Simulation summary

1. fcc Ir (331): r2SCAN+rVV10 work function 5.17 eV; vs measured: Ir (fcc (A1), Fm-3m): work function = 5.4 eV
2. NbIn7Se20 (P1): HSE calculated least direct gap 1.31 eV
3. Nb5ZrC6 (C2/m), H_{i} center: r²SCAN change of the cell's net moment with one H atom added 0.00 μB, binding energy of one added H atom -1.584 eV
4. CoSn (P6/mmm): r²SCAN formation energy 0.05 eV per atom; vs measured: formation enthalpy = -7 kcal/mol (298 K)
5. Ti3Ni4Ga2 (P-3m1), (11-20) surface: the study of adsorption in HSE06 (starting from r2SCAN's structures) adsorption energy of O by HSE06 -2.77 eV, adsorption energy of N by HSE06 -2.31 eV, adsorption energy of N less that of O by HSE06 0.456 eV
6. SmKTe2 (R-3m): r2SCAN+rVV10 density 5.12 g/cm³, energy above competing phases -146 meV/atom
7. V8AuCa7O16 (C2/m): HSE volume 11.8 Å³ per atom
8. Sr4Bi2O (I4mm), N on O's site: the study of a defect (r2SCAN+rVV10, against HSE06's band edges) defect's formation energy in mid-gap, under the growth that favours it -0.14 eV
9. GaCo4Fe (P3m1): r²SCAN volume 11.4 Å³ per atom
10. LuScO3 (Ibca): HSE calculated band gap 5.70 eV
11. Mo4UNa6O18 (P-1): r²SCAN shear modulus 13 GPa, Young's modulus 33 GPa
12. AlGa2Fe6 (C2/m): r²SCAN energy of the cheapest swap of two unlike atoms 0.01 eV
13. CrCuP2Te6 (C2): r2SCAN+rVV10 barrier to sliding 1.51 meV/Å², barrier to sliding, at the harder gap if there are two 1.51 meV/Å²
14. Hg3Mg8PbS12 (1-34) (P1): r²SCAN surface energy 0.48 J/m²
15. GaMnV6 (R-3m): r²SCAN shear modulus 55 GPa, Young's modulus 143 GPa
16. Zr3O (11-26) (R32): LDA surface energy 1.97 J/m²
17. C14 Os2Y (P63/mmc): r2SCAN+rVV10 formation energy -0.31 eV per atom; vs measured: formation enthalpy = -74.4 kJ/mol, or -0.257 eV/atom (powder, direct synthesis calorimetry at 1473 K)
18. Os7Hf4Ge6 (Im-3m): r²SCAN formation energy -0.50 eV per atom
19. AgVTeO6 (P-31c): r2SCAN+U shear modulus 28 GPa, Young's modulus 75 GPa
20. Be2Ge2As3P (C2): DD-RSH-CAM with spin-orbit coupling calculated band gap 1.24 eV
21. Au6Cu5 (Immm): r²SCAN shear modulus 23 GPa, Young's modulus 64 GPa
22. Ga2SiSe (320) (Pna21): r²SCAN (remark: may be polar) surface energy 0.67 J/m²
23. Ga2ZnGeN4 (I-42m), neutral v_{N} center, N-rich: r²SCAN formation energy 3.67 eV
24. Zr2BiO2 (100) (I4/mmm): the study of a molecule's splitting in DFT (r2SCAN, on a path from the gas that only a learned potential relaxed) (remark: on (100)) barrier to splitting gaseous H2 in r2SCAN 0 eV